Calculated properties

GGA-PBEsol predicts that Al4CN2S (No. 121) has a shear modulus (Hill average) of 88.98 GPa, a Young's modulus (Hill average) of 223.5 GPa, an elastic constant C11 of 233.3 GPa, an elastic constant C12 of 113.3 GPa and an elastic constant C13 of 118.8 GPa.
N12 predicts that Y5Ti3N8 (No. 166) (-1.6% strain applied along the [1-100] axis) has a volume of 12 Å³/atom.
GGA-PBEsol gives Ni2Ir2GeSi (No. 123) a density of states within about 0.4 eV of the Fermi level of 0.666 states/eV per atom.
GFN1-xTB (tight binding) gives B5PAs3Sb (R3m) (+3% biaxial strain in the (10-10) plane) a theoretical smallest direct gap of 1.365 eV.
GGA-PBEsol predicts that Ir2B3 (No. 194) has an energy of formation of -0.2 eV/atom.
PET-MAD-S 1.6 (machine-learned potential) gives In4Al3Sb2As5 (R3m) a volume of 28 Å³/atom.
GLLB-SC gives TeAsI (No. 11) ((100) plane strained biaxially by +2.4%) a mean electron mass of 0.28 m_e.
HSE06+D3 gives HfZr2S5Te (No. 1) a theoretical band gap of 1.4 eV.
MACE-MPA-0+D3(BJ) (machine-learned potential) predicts that cubic K2TeBr6 (No. 225) has a volume of 34 Å³/atom. As measured, K2TeBr6 (Fm-3m) has a volume of 34.47 Å³/atom (diffraction).
r2SCAN+D3(BJ) predicts that C8H5ClN4 (No. 2) (at 4.5 GPa) (remark: without LO-TO splitting) has a top optical phonon of 3262 cm-1.
MACE-MPA-0 (machine-learned potential) predicts that MgCuAs (No. 109) (remark: without LO-TO splitting) has a top optical phonon of 253 cm-1.
PBEsol+SOC predicts that CrVMoN3 (No. 156) (remark: doubtful) has a density of states within about 0.2 eV of the Fermi level of 0.548 states/eV per atom, a largest spin moment on one atom of 1.974 μB and a largest orbital moment on one atom, in size of 0.017 μB.
WC predicts that SrV2Al9 (No. 191) has a density of states within about 0.4 eV of the Fermi level of 0.506 states/eV per atom.
LDA predicts that SrMgAl3 (No. 119) has a volume of 22 Å³/atom.
GGA-PBEsol gives SrMoPO2 (No. 123) (at 4 GPa) a volume of 15 Å³/atom.
GGA-PBEsol predicts that NbIr (Pnma) has an energy of formation of -0.5 eV/atom.
GGA-PBEsol gives Ni2CuAl4 (No. 166) a density of states within about 0.2 eV of the Fermi level of 0.469 states/eV per atom.
SevenNet-l3i5 (machine-learned potential) predicts that Fe10SnGe (C2/m) has a shear modulus (Hill average) of 42.20 GPa, a Young's modulus (Hill average) of 114.1 GPa, a Poisson's ratio (Hill average) of 0.351, a longitudinal speed of sound in a polycrystal of 4.707 km/s, a transverse speed of sound in a polycrystal of 2.252 km/s and an elastic Debye temperature of 325.2 K.
PET-OMat-S (machine-learned potential) predicts that ordered Ag2In0.5Ga2.5 (No. 8) has a lowest optical phonon at the zone centre (negative if imaginary) of 20.58 cm⁻¹.
PBEsol+DMFT gives Co3PdNi4 (No. 12) a largest lasting moment of a d shell in the paramagnet of 1.297 μB, a largest instantaneous moment of a d shell of 1.763 μB and a mass enhancement of the quasiparticles of 2.769.
r²SCAN gives MnGe2O5 (P-1) (on the lattice of HgGe2O5) a mean electron mass of 0.28 m_e.
DSH gives Cs2KAg3O6 (No. 12) a theoretical smallest direct gap of 3.163 eV.
OFR2 gives Mo3VSe4Te4 (No. 6) (-4.5% [010] uniaxial strain, lateral dimensions fixed) a density of states within about 0.4 eV of the Fermi level of 0.396 states/eV per atom.
LDA gives MoAg2 (No. 71) (remark: doubtful) a largest spin moment on one atom of 0.598 μB.
r²SCAN predicts that CuNb13O33 (C2/m) (+1.5% biaxial strain in the (100) plane) has a volume of 14 Å³/atom. In experiments on unstrained CuNb13O33 (C2/m), the volume is 14.04 Å³/atom (294 K, diffraction).
PET-OMat-S (machine-learned potential) gives Ru2AgCu5 (No. 156) a shear modulus (Hill average) of 56.88 GPa, a Young's modulus (Hill average) of 152.9 GPa, an elastic constant C11 of 268.2 GPa, an elastic constant C12 of 150.0 GPa, an elastic constant C13 of 97.79 GPa and an elastic constant C33 of 254.1 GPa.
AM05+U predicts that BaLaFeSnO6 (No. 7) (FM spin arrangement) has a net moment of 0.5 μB/atom.
GGA-PBEsol predicts that Ru4Co2NiAl7 (No. 12) has an elastic Debye temperature of 579.7 K.
HSE06 predicts that W2PtAl3 (No. 166) has a theoretical band gap of 0.0 eV.
GGA-PBEsol gives LiAg2MoO3F3 (R3) a volume of 13 Å³/atom.
LDA gives Ti2SnSe6 (C2/m) a density of states within about 0.2 eV of the Fermi level of 0.266 states/eV per atom.
GGA-PBEsol gives Ag2VPO6 (No. 12) (remark: doubtful) a mean electron mass of 3.27 m_e.